Calculated properties

## HfSSe in C2/m, sheet, 3 layers
GLLB-SC results
computed direct band gap: 1.477 eV

## Ag in Fm-3m
PET-OMat-S (machine-learned potential) results
V/N: 18 Å³ per atom
expt.: volume = 17.06 Å³/atom (diffraction)

## ZrSeTe in P3m1, sheet, 3 layers
DFT (LDA) results
vacuum work function: 5.2 eV

## Ag4 Au1 Eu1 in Cmmm
DFT (r2SCAN) results
max. atomic spin moment m<sub>s</sub>: 6.571 μ_B

## As1 In1 Sb2 Se2 Te4 in Imm2
PET-OMAD-S (machine-learned potential) results
V/N: 27 Å³ per atom

## pyrite-type PdSe<sub>2</sub>, substitutional Sb on the Se site, doped with 12.5% antimony
rev-vdW-DF2 results
DOS near E<sub>F</sub> (about ±0.4 eV): 0.553 states/eV per atom

## ZrTiSi2 in Pmn21, (010) surface, 20.1 Å film
DFT-PBEsol results
vacuum work function: 2.7 eV

## Al3 Ga2 In1 N6 in Cm
DFT (LDA) results
V/N: 11 Å³ per atom

## Al1 Os2 Ta1 (110) surface in Fm-3m, 8.7 Å thick film
DFT-PBE results
computed band-gap energy: 0.0 eV

## ordered InTe<sub>0.5</sub>Se<sub>0.5</sub> (110) surface in P4/mmm, 15.3 Å thick film
AM05 results
DOS near E<sub>F</sub> (about ±0.2 eV): 0.516 states/eV per atom

## Ba2 Hf1 O4 in I4/mmm
DFT-PBE results
a-axis lattice constant: 4.187 Å
c-axis lattice parameter: 13.51 Å
mass density: 7.252 g/cc
mean nearest-neighbour distance: 2.257 Å
shortest nearest-neighbor distance: 2.094 Å

## Al2Cl5F in I4/mmm
SevenNet-l3i5 (machine-learned potential) results
formation energy per atom: -1.6 eV per atom

## In3 Ni2 (0001) surface in P-3m1, 15.9 Å thick film
DFT (LDA) results
remark: doubtful: it includes the strain energy of another functional's geometry
specific surface energy: 1.3 J/m2

## Sc2 Si3 Y2 in P-6m2
PET-OMat-S (machine-learned potential) results
remark: without LO-TO splitting
maximum zone-center phonon frequency (no LO-TO splitting): 362 cm⁻¹

## Hg3ZnTe4 in P-43m, Al substituting for Hg, 8.33% Al
DFT-PBEsol results
a-axis lattice constant: 6.401 Å
avg. dopant–NN distance (4 neighbors): 2.667 Å
change in average atomic volume: -0.156 %

## Al1 Ga5 N3 P3 in P3m1, neutral missing Ga atom (site 3 of 5), 48 atoms/cell
DFT-PBEsol results
remark: doubtful
total magnetization of the cell: 0.375 μ_B
max. atomic spin moment m<sub>s</sub>: 0.081 μ_B

## Ga1 In1 O4 Zn1 in R3m, neutral missing Ga atom, 28 atoms/cell
DFT-PBEsol results
average displacement of first-nearest-neighbor atoms away from the defect site: 0.168 Å
largest displacement of a host atom: 0.429 Å

## TaNbAsP in Imm2, (010) surface, 10.2 Å film
DFT-PBE results
vacuum work function: 4.7 eV

## Si4 Ta1 W1 (010) surface in Cmmm, 11.9 Å thick film
DFT-PBEsol results
specific surface energy: 2.5 J/m2

## Ge2 W1 (110) surface in I4/mmm, 14.0 Å thick film
DFT-PBEsol results
mean nearest-neighbour distance: 2.600 Å
slab thickness between the outermost nuclei: 11.92 Å
shortest nearest-neighbor distance: 2.537 Å

## Ga3 In1 S2 Se2 in P3m1
HSE06@PBE results
computed band-gap energy: 1.6 eV

## ordered Sc<sub>0.75</sub>Ga<sub>0.25</sub>N in Pm-3m
DFT-PBEsol results
formation energy per atom: -1.6 eV per atom

## ordered GaSe<sub>0.75</sub>S<sub>0.25</sub> in P3m1, neutral missing S atom, 32 atoms/cell
PBE+D3(BJ) results
average displacement of first-nearest-neighbor atoms away from the defect site: -0.150 Å
largest displacement of a host atom: 0.150 Å

## Al1 Au1 Ni2 Sb2 (11-20) surface in R3m, 6.2 Å thick film
MACE-MPA-0 (machine-learned potential) results
specific surface energy: 0.8 J/m2